{"compound": "YZr2Cu", "space_group": "P4mm", "method": "r2SCAN", "Fermi-level density of states [per eV per atom]": 0.97}
{"compound": "InGa3Bi", "space_group": "C2/m", "method": "r2SCAN", "density [g/cm³]": 7.45}
{"compound": "Y4P2Se", "space_group": "R-3m", "method": "r2SCAN+rVV10", "Fermi-level density of states [per eV per atom]": 0.38}
{"compound": "calcium metatantalate", "space_group": "Fm-3m", "experiment": "CaTa2O6 (phase not stated): band gap = 4.0 eV", "method": "r2SCAN", "computed bandgap [eV]": 2.63}
{"compound": "Ce4Si3S12", "space_group": "R3c", "method": "r2SCAN", "n-type DOS effective mass [m₀]": 18, "effective density of states in the conduction band at 300 K [cm⁻³]": 1.8e+21, "splitting between the lowest CB and the next like-spin CB [eV]": 0.00, "energy separation to the opposite-spin conduction band minimum [eV]": 0.59, "m_h [m₀]": 45, "effective hole mass for density of states calculations [m₀]": 11}
{"compound": "K2ThI6", "space_group": "P-31m", "method": "r2SCAN+rVV10", "number of electrons in occupied 3p states per K atom": 6.0, "K 3p-band center vs. VBM (occupied states) [eV]": -12.45, "number of electrons in occupied 6d states per Th atom": 2.3, "number of electrons in occupied 5f states per Th atom": 0.6, "Th 5f-band center vs. VBM (occupied states) [eV]": -0.62, "number of electrons in occupied 5p states per I atom": 5.4}
{"compound": "Na2MnIr2S6", "space_group": "C2/m", "method": "r2SCAN", "unsigned on-site spin magnetic moment (Mn, w/ SOC) [Bohr magnetons]": 3.20}
{"compound": "chromium tantalate", "space_group": "Cmmm", "experiment": "CrTaO4 (alloy, P42/mnm): band gap = 2.82 eV (UV-vis diffuse reflectance)", "method": "HSE06", "computed bandgap [eV]": 2.68}